Computed values

crystal & space group & system & lab value & theory & remark & calculated E$_{gap}$ [eV] \\
\hline
VRh2Ir & Ama2 & - & - & WC & - & 0.00 \\
CuInTe2 & I-42d & - & band gap = 0.95 eV & HSE06 & - & 0.97 \\
Pb7 Se5 Te2 & R$\bar{3}$m & - & - & HSE06 & - & 0.80 \\
ordered AgGaSe$_{0.5}$S$_{0.5}$Te & C2 & under biaxial strain of +1% in the (001) plane & - & GW (G0W0@r2SCAN) & - & 1.40 \\
Au1 Ti1 Zr2 & P4$_2$/mmc & - & - & HSE06 & - & 0.00 \\
In6GaPAs6 & R3m & - & - & LDA & - & 0.00 \\
O4 Sb1 Y1 & I4$_1$/a & - & - & HSE06 & - & 4.54 \\
monoclinic wolframite-type cupric tungstate & - & - & CuWO4 (triclinic, wolframite-related, P-1): band gap = 2.3 eV (300 K, optical absorption) & HSE06 & not the ground state & 3.12 \\